Calculated properties

BLYP predicts that Mg3HgS2Se2 in Pmm2 has a CBM effective mass of 0.20 m_0.
QSGW gives Ga<sub>2</sub>AlN<sub>3</sub> in #156 (external pressure of 20 GPa) a calculated band gap of 5.17 eV. In experiments on Ga2AlN3 (alloy, P63mc), the band gap is 4.09 eV (film, photoluminescence peak).
PBEsol gives AuCu<sub>2</sub>Zn in #47 an E<sub>f</sub> of -0.09 eV/atom.
LAK predicts that Ba<sub>2</sub>I<sub>3</sub>Br in #115 has a calculated band gap of 3.93 eV.
MACE-MPA-0 (machine-learned potential) predicts that CdZnSn2As4 in I-4 has a lowest zone-center optical phonon frequency (negative if imaginary) of 45.73 cm⁻¹.
rVV10 predicts that MgV<sub>2</sub>Cl<sub>6</sub> in #12 (remark: not the ground state) has a magnetic moment of 0.67 Bohr magnetons per atom.
PBEsol gives MoFe<sub>8</sub> in #139 (remark: doubtful) a S-wave velocity of the polycrystalline material of 3.378 km/s and a Debye temperature derived from elastic moduli of 499.9 K.
HSE06 gives Cu2Si in Fm-3m (on the lattice of Cu2Ge) a calculated band gap of 0.00 eV.
r2SCAN predicts that Sc<sub>5</sub>Cr in #65 (remark: not the ground state) has an E<sub>f</sub> of 0.05 eV/atom.
PET-OMAD-S (machine-learned potential) gives TaTiVSi<sub>6</sub> in #42 a volume of 13.7 A^3/atom.
Stillinger-Weber (force field) gives Cd<sub>2</sub>ZnSSe<sub>2</sub> in #44 a volume of 24.9 A^3/atom.
OFR2 gives LaTa<sub>2</sub>Ir<sub>2</sub> in #69 a volume of 20.9 A^3/atom.